Calculated properties

Cu6Cd3Sb4Se12 (R3) | hybrid DFT (HSE06) | calculated least direct gap: 0.95 eV | calculated band gap with spin-orbit coupling: 0.86 eV
Li2SiS3 (#36) | r²SCAN+rVV10 | density: 1.98 g/cm³ | energy above competing phases: -14 meV/atom | cohesive energy: 4.09 eV/atom [experimental value: density = 1.97 g/cm³ (equilibrium orthorhombic, calculated from lattice parameters)]
tetraindium triselenide (#58), temperature: 300 | Boltzmann equation in r²SCAN | mean lattice thermal conductivity in r2SCAN at 300 K: 0.73 W/(m K) | lattice thermal conductivity in its worst direction at 300 K by the Boltzmann equation in r2SCAN: 0.41 W/(m K) | ratio of the best direction's lattice thermal conductivity to the worst's at 300 K by the Boltzmann equation in r2SCAN: 2.63 | mean width of the phonons, as a share of their frequency, at 300 K by the Boltzmann equation in r2SCAN: 3.99 % | share of the lattice thermal conductivity that is tunnelling between modes at 300 K by the Boltzmann equation in r2SCAN: 16.73 % [experimental value: thermal conductivity = 0.84 W/(m K) (polycrystal, 323 K, less the electrons' part, laser flash)]
CuBS2 (#115), (112)-oriented surface | DFT (r2SCAN) | ionization potential: 5.3 eV